[HSE06 hybrid DFT] HfVInC (space group P-3m1, no. 164): computed bandgap energy = 0.00 eV
[evGW0@PBEsol] PbBr3 (space group C2/m, no. 12), +2.25% shear strain between [100] and [010]: computed bandgap energy = 3.45 eV
[DFT (PBEsol)] Al2BAs3 (space group I-4m2, no. 119), +1.5% biaxial strain in the (001) plane, other dimensions held: computed bandgap energy = 0.73 eV
[GLLB-SC] chalcopyrite ZnSiAs2 (space group I-42d, no. 122): computed bandgap energy = 1.98 eV [observed: band gap = 1.7 eV (chalcopyrite, 298 K)]
[HSE06 hybrid DFT] ScAlSe2O6F2 (space group Pm, no. 6): computed bandgap energy = 5.18 eV
[evGW0@r²SCAN] MgY2SnN4 (space group I-42m, no. 121): computed bandgap energy = 2.05 eV
[HSE06 hybrid DFT] MgGeO3 (space group Cmcm, no. 63), on the lattice of MgSiO3: computed bandgap energy = 6.16 eV [observed: unstrained MgGeO3 (Pbca): optical gap = 5.68 eV (polycrystal, 295 K, diffuse reflectance)]
[B1WC] wurtz-stannite Ag2ZnSiS4, +1% biaxial strain in the (001) plane: computed bandgap energy = 2.43 eV [observed: unstrained Ag2ZnSiS4 (monoclinic, Pc): band gap = 3.28 eV (direct)]
[GW (G₀W₀@r²SCAN)] 1T-HfS2 (space group P-3m1, no. 164), +1.5% biaxial strain in the (0001) plane: computed bandgap energy = 2.28 eV [observed: unstrained HfS2 (P-3m1): band gap = 1.9 eV]
[HSE06 hybrid DFT] Sc2Te (space group P-3m1): computed bandgap energy = 0.00 eV
[r2SCAN meta-GGA] AsNO (space group I212121, no. 24): computed bandgap energy = 2.79 eV
[mBEEF] K2YBiSe2S2 (space group P2/m, no. 10): computed bandgap energy = 2.39 eV